DFT results

* CdCu2GeTe3S(021) slab (Cm, No. 8): r2SCAN+rVV10 (remark: may be polar) surface energy 0.52 J/m²
* B1 AgCl: r2SCAN+rVV10 formation energy -0.67 eV per atom [measured: formation enthalpy -127 kJ/mol (cubic, 298 K)]
* Al7Si2P7(10-14) slab (R3m, No. 160): r2SCAN surface energy 1.04 J/m²
* pyrochlore Hf2Gd2O7: r2SCAN largest atomic moment 6.86 μB, magnetisation 0.00 T, lead of parallel spins over the best other order -2 meV per magnetic atom
* (NO)(PF6) (P21), (111) surface: r2SCAN+rVV10 surface energy 0.19 J/m²
* Hf3Ti2TaN6 (P-6m2): r2SCAN net magnetic moment 0.00 μB per atom
* KAl2GeAs (P21/c): Boltzmann equation in r2SCAN+rVV10 share of the lattice thermal conductivity that is tunnelling between modes at 300 K by the Boltzmann equation in r2SCAN 5.42 %, ratio of the lattice thermal conductivity in r2SCAN with dispersion forces at 300 K in the best direction to that in the worst 2.6, lattice thermal conductivity in r2SCAN with dispersion forces at 300 K in the worst direction 2.75 W/(m K), mean width of the phonons, as a share of their frequency, in r2SCAN with dispersion forces at 300 K 1.1 %, mean lattice thermal conductivity at 300 K by the Boltzmann equation in r2SCAN 5.48 W/(m K)
* PtTe3 (C2/m, No. 12): r2SCAN+rVV10 volume 26.2 Å³ per atom
* AlMg2LiS4 (I-42m, No. 121): r2SCAN bulk modulus 54 GPa
* TaSn2Pb4SbO13 (P21, No. 4): r2SCAN volume 14.3 Å³ per atom
* Pt5SbTe2 (I4/mmm, No. 139): r2SCAN+D4 shear modulus 19 GPa, Young's modulus 52 GPa
* Nb2MgSi2(100) slab (P4/mbm, No. 127): r2SCAN surface energy 1.91 J/m²
* In3Ni4YO14 (R-3m, No. 166), temperature: 300: r2SCAN+U lattice thermal conductivity along c at 300 K by the Boltzmann equation in r2SCAN+U 5.12 W/(m K)
* NbLiO3 (P31c, No. 159): HSE06 formation energy -2.62 eV per atom [measured: NbLiO3 (rhombohedral, R3c): formation enthalpy -2.782 eV/atom (powder, 298 K, oxide melt solution calorimetry with thermochemical cycle)]
* Sc3Zr5Ti (P-62m): PBEsol bulk modulus 87 GPa
* Al2Sr2BaGe2 (Immm, No. 71): r2SCAN shear modulus 32 GPa, Young's modulus 77 GPa
* Ta4Si2C5 (R-3m): PBEsol net magnetic moment 0.00 μB per atom
* CuLiO2 (R-3m, No. 166): r2SCAN+U density 4.98 g/cm³, energy above competing phases 9 meV/atom
* bixbyite In2O3 (Ia-3): HSE06 calculated band gap 2.63 eV [measured: band gap 2.6 eV]
* Cu3SeS2 (Cmc21, No. 36): r2SCAN calculated band gap 0.00 eV
* PbS2 (Pa-3): r2SCAN+rVV10 volume 27.2 Å³ per atom
* Bi2ZnK4 (R-3m, No. 166), temperature: 600, bands: hse06, carriers: holes, doping: 19: strained cells' stresses (r2SCAN+rVV10) longitudinal modulus, as AMSET was given it 20 GPa
* Ba4PbBi2SnO12 (R-3): r2SCAN volume 15.8 Å³ per atom
* Bi2Ba4N (I4/mmm, No. 139): r2SCAN+rVV10 shear modulus 17 GPa, Young's modulus 44 GPa
* CsTl3V2O6 (Pm), temperature: 300: Boltzmann equation in PET-OMat, on a structure that the potential relaxed and DFT didn't mean width of the phonons, as a share of their frequency, at 300 K by the Boltzmann equation in a learned potential 9.18 %
* beta-Si3N4, temperature: 300, grain: 20: Boltzmann equation in r2SCAN mean lattice thermal conductivity at 300 K by the Boltzmann equation in r2SCAN 194.34 W/(m K), lattice thermal conductivity in its worst direction at 300 K by the Boltzmann equation in r2SCAN 132.45 W/(m K), ratio of the best direction's lattice thermal conductivity to the worst's at 300 K by the Boltzmann equation in r2SCAN 2.40, mean width of the phonons, as a share of their frequency, at 300 K by the Boltzmann equation in r2SCAN 0.18 %, share of the lattice thermal conductivity that is tunnelling between modes at 300 K by the Boltzmann equation in r2SCAN 0.09 %, mean lattice thermal conductivity in r2SCAN at 300 K in grains of 20 nm 24.3 W/(m K) [measured: thermal conductivity 29 W/(m K) (ceramic, hot-pressed sintered body)]
* Cu2BN (P-3m1, No. 164): r2SCAN formation energy -0.63 eV per atom
* Pt3CuBS5 (P2221, No. 17): r2SCAN volume 16.8 Å³ per atom
* Cd3Ga2As2Se2S (Cm): DD-r2SCANH with spin-orbit coupling excess of the least direct gap over the band gap by DD-r2SCANH 0.00 eV
* PaBO4 (I41/amd, No. 141): r2SCAN volume 10.9 Å³ per atom
* Ge2O3F2 (C2/c): r2SCAN net magnetic moment 0.00 μB per atom
* La4O (Pm-3m, No. 221): r2SCAN+rVV10, with independent particles film's extinction coefficient k at 365 nm 2.58, film's refractive index n at 365 nm 0.91